First-principles data

LaAsTe (Pnma), (1 0 1) slab / r²SCAN / surface energy 0.67 J/m^2
Pt₄Y₃La₂ (P2₁/c), (1 0 0) slab / BEEF-vdW, on RPBE's structures / ΔE_CO* (BEEF-vdW) -1.07 eV
La9Ni5O19 (Fmm2) / r2SCAN+U, from the elastic constants / polycrystalline longitudinal sound velocity 5.71 km s⁻¹ / polycrystalline shear wave velocity vs 3.04 km s⁻¹ / Debye characteristic temperature from elastic data 415 K
pentasulfur hexanitride (C2/c), Li interstitial (Liᵢ) / r2SCAN+rVV10, against HSE06's band edges / donor level below the CBM 0.99 eV / depth of the deepest CTL from the closest band edge 0.99 eV
spinel MnCr2S4 (Fd-3m) / r²SCAN / mean atomic volume 18.4 Å3/atom [experimental value: volume 18.45 Å³/atom (diffraction)]
MgSc6S8 (Fm-3m) / r²SCAN / density 3.26 g/cm3 / ΔE vs. competing phases 15 meV per atom / atomization energy per atom 5.40 eV per atom / Fermi-level density of states 0.30 per eV per atom
AgHg2GaS4 (Pmn21) / r2SCAN+rVV10 / magnetic moment 0.00 μB per atom
Cu5Al3 (Cmmm) / r²SCAN / bulk modulus 144 GPa
scandium pyrogermanate (Fd3̄m), Mo-for-Sc substitution (MoSc) / the study of a defect in HSE06 (with r2SCAN's lattice and size correction) / donor level below the CBM (HSE06) 1.84 eV / HSE06 defect acceptor level above the VBM 4.42 eV / HSE06 trap depth of the deepest defect level, relative to the nearest band edge 1.84 eV
Cu₃AsSeS₃ (Cm), (0 2 1) slab / r²SCAN / surface energy 0.33 J/m^2
In₂HgGeN₄ (I4̄2m) / r²SCAN / shear modulus 61 GPa / Young's modulus E 160 GPa
MoZrO₄ (P2/c) / r2SCAN+rVV10 / maximum local moment m_max 1.06 Bohr magnetons / magnetization 0.33 T / FM stabilisation energy against the most favourable competing order 2 meV per magnetic atom
calcium dodecaboride (Fm3̄m), (3 1 1) slab / r2SCAN+rVV10 / WF 3.86 eV
Zn3NiSn4P16O48 (P1) / r²SCAN / shear modulus 20 GPa / Young's modulus E 49 GPa
Tl5Nb2S4Br9 (Immm), (110) surface / r2SCAN+rVV10 / surface energy 0.19 J/m^2
cobalt antimony sulfide (P2₁3) / r²SCAN / density 7.12 g/cm3 / ΔE vs. competing phases 21 meV per atom / atomization energy per atom 3.76 eV per atom [experimental value: density 7.08 g/cm³ (ullmannite type, high-pressure modification, 298 K, X-ray density)]